{"formula": "Zn2Ga2S5", "sg": "P63/mmc, no. 194", "xc": "rev-vdW-DF2", "average volume per atom [Å³/atom]": 20}
{"formula": "Ti2TaSiGe5", "sg": "C2, no. 5", "xc": "HSE06", "average volume per atom [Å³/atom]": 15}
{"formula": "PdPtSi2", "sg": "P4mm, no. 99", "xc": "LDA", "average volume per atom [Å³/atom]": 14}
{"formula": "SnPb3Se2Te2", "sg": "Cmmm", "xc": "r2SCAN", "average volume per atom [Å³/atom]": 32}
{"formula": "TiRuRhAl", "sg": "F-43m, no. 216", "xc": "PET-MAD-S 1.6 (machine-learned potential)", "average volume per atom [Å³/atom]": 14}
{"formula": "ordered Mg0.5Cd0.5Se", "sg": "Amm2, no. 38", "xc": "HSE06", "average volume per atom [Å³/atom]": 29}
{"formula": "C14H20CuF12N2O2", "sg": "P2/c, no. 13", "case": "at p = 1.5 GPa", "experiment": "C14H20CuF12N2O2 (P2/c) at ambient pressure: volume 10.31 Å³/atom (295 K, diffraction)", "xc": "r2SCAN+D3(BJ)-ATM", "average volume per atom [Å³/atom]": 9}
{"formula": "L12 FePd3", "case": "at p = 5 GPa", "xc": "SevenNet-l3i5 (machine-learned potential)", "average volume per atom [Å³/atom]": 14}
{"formula": "CaIrCoSi2", "sg": "F222, no. 22", "case": "F222-type ordering", "xc": "MACE-MPA-0 (machine-learned potential)", "average volume per atom [Å³/atom]": 16}
{"formula": "K2YBiS4", "sg": "P2/m, no. 10", "xc": "PBEsol", "average volume per atom [Å³/atom]": 26}
{"formula": "K2ReF6", "sg": "P-3m1, no. 164", "experiment": "volume 15.34 Å³/atom (diffraction)", "xc": "SevenNet-0+D3(BJ) (machine-learned potential)", "average volume per atom [Å³/atom]": 15}
{"formula": "Ca3As2", "sg": "P63/mmc, no. 194", "xc": "HSE06", "average volume per atom [Å³/atom]": 33}
{"formula": "CuScBrI3", "sg": "P1, no. 1", "xc": "r2SCAN+rVV10", "average volume per atom [Å³/atom]": 36}
{"formula": "ScOF", "sg": "Pmmn", "experiment": "ScOF (P21/c): volume 11.46 Å³/atom (diffraction)", "xc": "SevenNet-0+D3(BJ) (machine-learned potential)", "average volume per atom [Å³/atom]": 12}
{"formula": "rock-salt ZrC", "sg": "Fm-3m, no. 225", "experiment": "volume 12.98 Å³/atom (298 K, diffraction)", "xc": "r2SCAN", "average volume per atom [Å³/atom]": 13}
{"formula": "LaMnSbO6", "sg": "P312, no. 149", "case": "-2% isotropic strain within the (0001) plane", "xc": "r2SCAN+rVV10", "average volume per atom [Å³/atom]": 13}
{"formula": "Fr9Bi2Sb", "sg": "Immm", "case": "-1.5% biaxial strain in the (010) plane", "xc": "r2SCAN", "average volume per atom [Å³/atom]": 54}
{"formula": "NaLa2Se3", "sg": "P-3m1", "xc": "PBEsol", "average volume per atom [Å³/atom]": 27}
{"formula": "LiCo2SbSe4", "sg": "I-42m, no. 121", "case": "-1.5% isotropic strain within the (001) plane", "xc": "PET-OMAD-S (machine-learned potential)", "average volume per atom [Å³/atom]": 22}
{"formula": "GeO2", "sg": "C2/m, no. 12", "case": "uniaxial strain ε = +0.5% along [001]", "experiment": "unstrained GeO2 (P42/mnm): volume 9.26 Å³/atom (diffraction)", "xc": "rigid-ion Morse (force field)", "average volume per atom [Å³/atom]": 24}
{"formula": "UAuCu4", "sg": "F-43m", "xc": "r2SCAN", "remark": "not the ground state; doubtful", "average volume per atom [Å³/atom]": 15}
{"formula": "B5PAs3Sb", "sg": "R3m, no. 160", "case": "+1% isotropic strain within the (0001) plane", "xc": "MACE-MPA-0 (machine-learned potential)", "average volume per atom [Å³/atom]": 15}
{"formula": "Hf3VCo4", "sg": "P4/mmm", "case": "-2% biaxial strain in the (001) plane", "xc": "SevenNet-l3i5 (machine-learned potential)", "average volume per atom [Å³/atom]": 15}
{"formula": "Au5Co", "sg": "Cmmm, no. 65", "case": "antiferromagnetic order between adjacent (110) planes", "xc": "PBEsol", "average volume per atom [Å³/atom]": 16}